Simulation summary

Within MACE-MPA-0 (machine-learned potential), SrSnO3 (P6_3mc, no. 186) is found to have a volume of 17 Å³ per atom. Experiment gives SrSnO3 (Pnma) a volume of 13.07 Å³/atom (diffraction). ZnMn2O4 (Imma, no. 74) (biaxially strained by -0.5% in the (001) plane) was studied in DFT-LDA, where its net magnetic moment equals 0.3 μB per atom.